triclinic C6H8N10O10 [P-1] was studied in HSE06+D3, where its lattice constant a equals 6.691 Å, its lattice constant b equals 6.747 Å, its lattice constant c equals 8.181 Å, its density equals 1.842 g/cm³, its mean distance to the nearest neighbour equals 1.202 Å and its shortest distance from H to its first shell of neighbours equals 1.021 Å. Experiment gives it a = 6.713, b = 6.77, c = 8.138 Å (173 K, X-ray diffraction, on the paper's own axes). Within WC, tetragonal AuSn [P4/mmm] is found to have a density of states within about 0.2 eV of the Fermi level of 0.433 states/eV per atom and a mean Fermi velocity of 11.84 10⁵ m/s. Within PET-MAD-S 1.6 (machine-learned potential), inverse spinel dimagnesium titanate [Imma] (+3% biaxial strain in the (001) plane) is found to have an energy relative to the unstrained cell of 12.39 meV/atom and a mean in-plane stress, positive in tension of 6.059 GPa. Within PET-OMat-S (machine-learned potential), RuZn2Cu4 [R3m] is found to have a lowest optical phonon at the zone centre (negative if imaginary) of 39.88 cm⁻¹. trigonal Ga2Al4Sb3As3 [P3m1] was studied in PBEsol, where its bulk modulus equals 61 GPa. trigonal Hg2Cd4S3Se3 [P3m1] (+1.6% biaxial strain in the (0001) plane) was studied in HSE06, where its lattice constant a equals 4.334 Å, its lattice constant c equals 20.61 Å, its density equals 5.864 g/cm³, its mean distance to the nearest neighbour equals 2.600 Å, its shortest distance from S to its first shell of neighbours equals 2.557 Å and its longest distance from S to its first shell of neighbours equals 2.614 Å. Within rev-vdW-DF2, trigonal HfNbPtS6 [P3m1] (-1% uniaxial strain along [11-20]) is found to have a volume of 19.9 Å³ per atom. InAlTe2 [I4/mcm] was studied in r2SCAN, where its energy of formation equals -0.47 eV per atom. Within r2SCAN, MgAu2F8 [I422] is found to have an onset of strong absorption (10 per μm) of 4.348 eV, a reflectance at 589 nm of 9.301 %, a refractive index at 589 nm of 1.878, an extinction coefficient at 589 nm of 0.002, a refractive index at 193 nm of 1.220 and an extinction coefficient at 193 nm of 1.029. Within PBEsol, monoclinic Hf2ZrTiO8 [Pm] (+2% uniaxial strain along [001]) is found to have a computed band gap of 3.47 eV. rhombohedral Pb3SnHgS5 [R3m] was studied in PBEsol, where its volume equals 24.1 Å³ per atom. tetragonal SrCaFeGeO6 [P4/nmm] was studied in PET-OMat-S (machine-learned potential), where its transverse speed of sound in a polycrystal equals 4.271 km/s and its elastic Debye temperature equals 623.2 K. Within r2SCAN, orthorhombic YNiGe2 [Cmcm] is found to have a computed band gap of 0.00 eV. Within AM05, PtAg3 [Pm-3m] is found to have a volume of 16.2 Å³ per atom. Within HSE06, cubic Ru2FeAl [Fm-3m] (spins tetrahedral) is found to have a net moment of 0.00 μB per atom. Pb2SnCdTe4 [R3m] (R3m order with 10% unlike pairs) was studied in LDA (remark: doubtful: it includes the strain energy of another functional's geometry), where its energy of formation equals -0.30 eV per atom. Within MACE-MPA-0 (machine-learned potential), orthorhombic lanthanum lutetium oxide [Imma] is found to have a lowest optical phonon at the zone centre (negative if imaginary) of -40.54 cm⁻¹. Within SCAN, tetragonal NbIrNiAl [P42/mmc] (remark: doubtful: it includes the strain energy of another functional's geometry) is found to have an energy of formation of -0.59 eV per atom. rhombohedral CoNi3Ag4 [R3m] was studied in r2SCAN, where its volume equals 14.1 Å³ per atom. TaCo3 [Pmmn] was studied in r²SCAN+rVV10, where its density of states within about 0.2 eV of the Fermi level equals 0.722 states/eV per atom, its spin polarisation near the Fermi level equals -49.49 % and its largest spin moment on one atom equals 1.476 μB. Within r²SCAN-L, rhombohedral PtSSe [R3m] (R3m order with 12% unlike pairs) is found to have a computed band gap of 0.48 eV. Within PBEsol, SrCu2O2 [I41/amd] (+1% biaxial strain in the (100) plane) is found to have a hole mass (harmonic mean over directions) of 0.715 m_e, an energy relative to the unstrained cell of 1.444 meV/atom and a mean in-plane stress, positive in tension of 1.730 GPa. tetragonal cadmium aluminum oxide [P-42m] (on the lattice of CdGa2O4) was studied in r2SCAN, where its bulk modulus equals 87 GPa. Within r2SCAN, Ba5SrTi4O14 [Amm2] is found to have a lattice constant a of 5.647 Å, a lattice constant b of 5.647 Å, a lattice constant c of 21.18 Å, a density of 5.852 g/cm³, a mean distance to the nearest neighbour of 2.164 Å and a shortest distance from Sr to its first shell of neighbours of 2.640 Å.